Computed values

When MgZn2-type Os₂Zr (biaxially strained by +1.2% in the (0001) plane) is calculated with DFT (PBEsol), the average volume per atom is 16.7 Å^3/atom. Experiment gives unstrained Os2Zr (P63/mmc) a volume of 16.57 Å³/atom (diffraction).
We ran r2SCAN meta-GGA on ZrGa2-type Al₂Ti and found that its average volume per atom is 15.7 Å^3/atom. When it is measured, the volume is 16.09 Å³/atom (diffraction).
When Zn2SSe in P63mc is calculated with Stillinger-Weber (force field), the average volume per atom is 21.4 Å^3/atom.
We ran MACE-MPA-0 (machine-learned potential) on CsNiP3O9 in R3 and found that its average volume per atom is 16.6 Å^3/atom.
When tetragonal ScP₂S₄I in P4/mmm, no. 123 is calculated with DFT (PBEsol), the average volume per atom is 23.9 Å^3/atom.
When tetragonal SnLi₄H₄ in I4/m, no. 87 is calculated with DFT (PBEsol), the average volume per atom is 10.3 Å^3/atom.
When monoclinic GaInPSb in Pm, no. 6 is calculated with PBE+D4, the average volume per atom is 27.2 Å^3/atom.
When monoclinic Al₂Ga₂InYN₆ in Cm, no. 8 is calculated with MACE-MPA-0 (machine-learned potential), the average volume per atom is 13.0 Å^3/atom.
We ran DFT (PBE) on Mg3SnO4 in C2/m and found that its average volume per atom is 11.9 Å^3/atom.
When CaLaSn6 in P4/mmm (-1% biaxial strain in the (110) plane) is calculated with DFT (PBEsol), the average volume per atom is 25.8 Å^3/atom.
We ran DFT (PBEsol) on MoAg in Cmmm and found that its average volume per atom is 15.7 Å^3/atom.
When AgCuZn2 in P4/mmm is calculated with MACE-MPA-0 (machine-learned potential), the average volume per atom is 14.6 Å^3/atom.
We ran DFT (PBE) on Si2CGe in P-4m2 and found that its average volume per atom is 15.4 Å^3/atom.
We ran DFT (PBE) on δ-WN (biaxially strained by +1.5% in the (0001) plane) and found that its average volume per atom is 10.5 Å^3/atom. In the lab, unstrained WN (P-6m2) shows a volume of 10.23 Å³/atom (diffraction).
We ran DFT (PBEsol) on tetragonal ordered GaP₀.₅Sb₀.₅ in P-4m2, no. 115 (P-4m2 site ordering, fraction of unlike pairs = 50%) and found that its average volume per atom is 24.0 Å^3/atom.
We ran SCAN on rhombohedral AlScLa₂O₆ in R-3, no. 148 (biaxially strained by +1.6% in the (0001) plane) and found that its average volume per atom is 12.3 Å^3/atom.
We ran DFT (PBEsol) on ZnTe in F-43m and found that its average volume per atom is 27.9 Å^3/atom. Experiment gives ZnTe (F-43m) a volume of 28.22 Å³/atom (diffraction).
When rhombohedral InNaSe₂ in R-3m, no. 166 (uniaxially strained by -1.2% along [1-100]) is calculated with revPBE+D3(BJ), the average volume per atom is 23.5 Å^3/atom. Experimentally, unstrained InNaSe2 (R-3m) has a volume of 23.79 Å³/atom (diffraction).
We ran PET-OMAD-S (machine-learned potential) on trigonal In₂PdSi₂ in P-3m1, no. 164 and found that its average volume per atom is 20.1 Å^3/atom.
We ran DFT (PBE) on B2 LaMg and found that its average volume per atom is 31.1 Å^3/atom. Measurements on it find a volume of 31.05 Å³/atom (diffraction).
When tetragonal SnTiBa₂O₆ in P4/mmm, no. 123 (biaxially strained by -1% in the (110) plane) is calculated with rigid-ion Morse (force field), the average volume per atom is 13.3 Å^3/atom.
We ran WC on hexagonal CuCo in P-6m2, no. 187 and found that its average volume per atom is 11.0 Å^3/atom.
We ran MACE-MPA-0+D3(BJ) (machine-learned potential) on orthorhombic Ta₂O₅ in Pmmn, no. 59 and found that its average volume per atom is 14.1 Å^3/atom. Experiment gives Ta2O5 (Pmmm) a volume of 12.73 Å³/atom (diffraction).
We ran DFT (PBEsol) on trigonal ordered Ga₀.₂₅Al₀.₇₅N in P3m1, no. 156 (uniaxially strained by +1.6% along [0001]) and found that its average volume per atom is 10.8 Å^3/atom.
When orthorhombic Ga₄Cr in Immm, no. 71 is calculated with MACE-MPA-0 (machine-learned potential) (remark: not the ground state), the average volume per atom is 18.1 Å^3/atom.
When rhombohedral LiPF₆ in R-3, no. 148 is calculated with DFT (PBE), the average volume per atom is 11.9 Å^3/atom.
We ran DFT (PBEsol) on CuPt in P-6m2 and found that its average volume per atom is 13.5 Å^3/atom.
We ran PBE+D3(BJ) on trigonal GaIn₃Se₃S in P3m1, no. 156 (biaxially strained by -2% in the (0001) plane) and found that its average volume per atom is 26.5 Å^3/atom.
When cubic Nb₂Zr in Fd-3m, no. 227 is calculated with DFT (PBEsol), the average volume per atom is 19.5 Å^3/atom.
When Sr3Fe2O5 in Immm is calculated with MACE-MPA-0 (machine-learned potential), the average volume per atom is 15.2 Å^3/atom.
When cubic SnTiCaPbO₆ in F-43m, no. 216 is calculated with vdW-DF-C09, the average volume per atom is 12.7 Å^3/atom.
When orthorhombic MnAgF₄ in Pbcn, no. 60 is calculated with PBE+U, the average volume per atom is 14.6 Å^3/atom.